Computed values

Task: estimate the PBEsol result for hexagonal PdCu3 [P6_3/mmc].
Answer: basal-plane ρ_e-ph at 300 K 3.129 μΩ-cm, c-axis resistivity due to electron-phonon scattering at 300 K 2.954 μΩ-cm, electron-phonon interaction constant lambda 0.120 and electronic MFP λ_e (T = 300 K) 29.79 nm

Q: What does AM05 give for MoN [P63/mmc] (+0.75% uniaxial strain along [0001])?
A: The mean atomic volume is 9.8 Å^3/atom.
Experiment gives unstrained MoN (P63mc) a volume of 10.01 Å³/atom (diffraction).

Task: estimate the r2SCAN result for RbNbSe3 [Cmc21] (+1% biaxial strain in the (001) plane).
Answer: strain energy per atom 0.721 meV atom⁻¹ and mean in-plane stress σ_∥ (positive = tensile) 0.372 GPa

Task: estimate the DD-r2SCANH result for cubic Sr2RuH6 [Fm-3m] (+1% (001) biaxial strain).
Answer: computed lowest direct bandgap 4.681 eV